* Be2CuInTe4 in I-42m: DFT (LDA) volume 25 Å3/atom
* AgSbSe in Pnma, -1.6% uniaxial strain along [001]: DFT (r2SCAN) volume 29 Å3/atom
* Rh4AuMg3 in P4/mmm: DFT (r2SCAN) volume 15 Å3/atom
* HfTi3Sn2 in P-3m1: SevenNet-l3i5 (machine-learned potential) volume 19 Å3/atom
* K2NiF4-type Ca2GeO4 in I4/mmm, -0.75% biaxial strain in the (001) plane: DFT (r2SCAN) volume 12 Å3/atom [expt.: unstrained Ca2GeO4 (Pnma): volume 14.46 Å³/atom (295 K, diffraction)]
* Cu6Ni in R-3: EAM (force field) volume 12 Å3/atom
* Cu2Te in P21/c: r2SCAN+D3(BJ) volume 17 Å3/atom
* CdMgSe2 in I-42d: DFT (LDA) volume 26 Å3/atom
* Ba4O3 in R-3m, at 2 GPa: DFT (r2SCAN) volume 25 Å3/atom
* Nb3InO9 in P6mm: DFT (PBEsol) volume 15 Å3/atom
* Ga3AlNAs3 in P3m1: DFT (LDA) volume 19 Å3/atom
* NbRh5 in Cmmm, -2.4% biaxial strain in the (010) plane: MACE-MPA-0 (machine-learned potential) volume 14 Å3/atom
* CHI3 in P63, at 8 GPa: DFT (LDA) volume 21 Å3/atom
* Au3Ca2P in R-3m: MS0 volume 20 Å3/atom
* As2In3P in Imm2, -1.6% biaxial strain in the (001) plane: PET-OMAD-S+D3(BJ) (machine-learned potential) volume 26 Å3/atom
* Ru2NiAl3 in P4/mmm: DFT (PBEsol) volume 13 Å3/atom
* YWN3 in R3c: PET-OMat-S (machine-learned potential) volume 12 Å3/atom
* Rb2SrCdAs2 in P-4m2: PET-OMAD-S (machine-learned potential) volume 32 Å3/atom
* rutile HfO2 in P42/mnm: DFT (r2SCAN) volume 12 Å3/atom [expt.: HfO2 (P21/c): volume 11.53 Å³/atom (diffraction)]
* AgGa3Zr2 in R-3m: DFT (PBEsol) volume 17 Å3/atom
* Ag9Cu in C2/m, -1% uniaxial strain along [001]: DFT (PBEsol) volume 16 Å3/atom
* Sc2AgGa2 in P4/mbm: hybrid DFT (HSE06) volume 19 Å3/atom
* BiCaO6RaSc in F-43m: hybrid DFT (HSE06) volume 14 Å3/atom
* S2Se2Sn7Te3 in C2/m: PET-OMAD-S (machine-learned potential) volume 27 Å3/atom
* FeSi in Pm-3m: hybrid DFT (HSE06) volume 10 Å3/atom
* C3Ge4Si6Sn in Cm, -0.75% uniaxial strain along [100]: PET-OMat-S (machine-learned potential) volume 17 Å3/atom
* InLa2Pt4Si3 in P-4m2, -1% biaxial strain in the (001) plane: MACE-MPA-0 (machine-learned potential) volume 20 Å3/atom
* AlTa4W5 in P4/mmm: MACE-MPA-0 (machine-learned potential) volume 17 Å3/atom
* Se10Ti4Zr in P-3m1, at 2 GPa: r2SCAN+D3(BJ) volume 21 Å3/atom
* CaGePdSn in R3m: DFT (r2SCAN) volume 24 Å3/atom
* HfN4Zr3 in C2/m: SevenNet-l3i5 (machine-learned potential) volume 12 Å3/atom
* CaIrPtSn4Sr in Amm2, -0.5% biaxial strain in the (001) plane: HISS volume 23 Å3/atom